DFT results

Crystal; Space group; System; lab value; Method; Computed VBM–CBM gap [eV]
tetragonal BiAgSr; I41md; 2 GPa; -; WC; 0.00
orthorhombic Co2C; Pnnm; uniaxially strained by +2.4% along [100]; -; PBEsol; 0.00
rocksalt InP; -; +1% isotropic strain within the (110) plane; unstrained InP (F-43m): band gap = 1.3 eV (300 K); TASK; 0.00
rhombohedral ZnCd6Se7; R3m; using the Cd6ZnS7 cell parameters; -; B3LYP+SOC; 1.93
CuAgB2S4; I-4; -1.2% biaxial strain in the (100) plane; -; HSE06; 2.82
Cs3RbAu2P2; Pm; -3% biaxial strain in the (001) plane; -; r2SCAN0; 2.02
monoclinic TaTl2RbO4; Cm; -; -; HSE06; 4.07
monoclinic Gd2Si2O7; C2/m; -0.75% isotropic strain within the (100) plane; -; HSE06; 6.26
SrCaMo2O8; I-4; -; -; DD-PBE0; 6.09
rhombohedral Sn2NiCo2; R3m; -; -; HSE06; 0.00
PbMg4SeTe4; I4/mmm; at 6 GPa; -; vdW-DF-cx; 0.45
MgIn3; Fmmm; -; -; HSE12s; 0.00
tetragonal RuMo2; I4/mmm; using the Ta2Ru cell parameters; -; HSEsol; 0.00
tetragonal K2GeCl6; I4/m; -; -; SCAN; 2.38
monoclinic Ba6S5Te; C2/m; applied [001]–[010] shear of +6.75%; -; TASK; 3.35
trigonal K2FrF3; P-3m1; uniaxially strained by +2.4% along [0001]; -; r2SCAN; 6.00
trigonal ordered Sn0.25Si0.75; P-3m1; uniaxially strained by +1.5% along [0001]; -; HSE06; 0.38
monoclinic MoZnO4; P21/c; -1.5% isotropic strain within the (001) plane; unstrained MoZnO4 (wolframite, P2/c): band gap = 3.22 eV; HISS; 6.53
KAgO2; Pmmm; -; -; PBEsol; 0.64
MoPd; Pmma; -; -; LDA; 0.00
trigonal YKS2; P-3m1; using the KBiS2 cell parameters; YKS2 (R-3m): optical gap = 4.01 eV (at room temperature, from photoluminescence excitation spectra, on an Eu-doped single crystal); HSE06; 3.56
tetragonal SnInMg2Sr; I4mm; applied [110]–[001] shear of +3.6%; -; optB88-vdW; 0.00
tetragonal GaInZrY; P4mm; using the ScZrInGa cell parameters; -; HISS; 0.00
Cd6S2Te3Se; Cm; -; -; B3LYP; 1.25